First-principles data

InPN2 (P3m1)
functional: PBEsol
volume: 14.3 Å³ per atom

AlB3N4 (P-6m2), at 2 GPa
functional: LDA
volume: 9.8 Å³ per atom

3R-ScCuO2, uniaxial [0001] strain of +1.2%
functional: PBEsol
volume: 12.6 Å³ per atom
observed: unstrained ScCuO2 (R-3m): volume = 12.75 Å³/atom (diffraction)

monoclinic lanthanum orthoniobate, under biaxial strain of +1% in the (010) plane
functional: MACE-MPA-0 (machine-learned potential)
volume: 14.6 Å³ per atom
observed: unstrained LaNbO4 (C2/c): volume = 13.85 Å³/atom (diffraction)

ScAlN2 (P3m1, no. 156)
functional: PET-OMat-S (machine-learned potential)
volume: 12.6 Å³ per atom

rock-salt SnTe (Fm-3m)
functional: r2SCAN
volume: 32.1 Å³ per atom
observed: volume = 31.11 Å³/atom (diffraction)

Pb2SrHfO6 (Fm-3m, no. 225)
functional: SevenNet-l3i5 (machine-learned potential)
volume: 17.1 Å³ per atom

SnSi7 (Amm2, no. 38), under biaxial strain of -2% in the (001) plane
functional: LAK
volume: 21.6 Å³ per atom